Within rev-vdW-DF2, a 2D form of WSSe (space group Imm2) (2-layer) is found to have an IP of 5.26 eV.
A sheet of rhombohedral Bi2Te3 (space group R-3m) (2 layers) was studied in r2SCAN+rVV10, where its IP equals 5.29 eV. In experiments on Bi2Te3 (R-3m), the ionisation energy is 5.3 eV (photoemission threshold).
Within r2SCAN, the (11-20) surface of In2PAs (space group R3m) (8.5 Å film) is found to have an IP of 5.30 eV.
Within MS2, the (001) surface of CaI$_{2}$ (calcium iodide) (space group Pnnm) (thickness t = 13.7 Å) is found to have an IP of 6.35 eV.
Within PBEsol, indium antimonide-I(110) surface (thickness t = 7.0 Å) is found to have an IP of 4.56 eV. Measurements on the (110) surface of InSb (F-43m) find an ionisation energy of 4.77 eV (single crystal, (110) face, photoelectric threshold).
A 2D form of Sb$_{2}$Se$_{3}$ (antimony selenide) (space group Pnma) (2-layer) was studied in HSE06@PBE, where its IP equals 5.25 eV. As measured, Sb2Se3 (orthorhombic, Pbnm setting, Pnma) has an ionisation energy of 5.13 eV ((100) face, XPS valence band edge and secondary electron cut-off).
B8 magnesium telluride(10$\bar{1}$0) surface (thickness t = 14.7 Å) was studied in AM05, where its IP equals 5.57 eV.
Within PBE+D4, the (110) surface of zinc-blende GaP (space group F-43m) (5.8 Å film) is found to have an IP of 5.38 eV. In the lab, the (110) surface of GaP (F-43m) shows an ionisation energy of 5.95 eV ((110) face).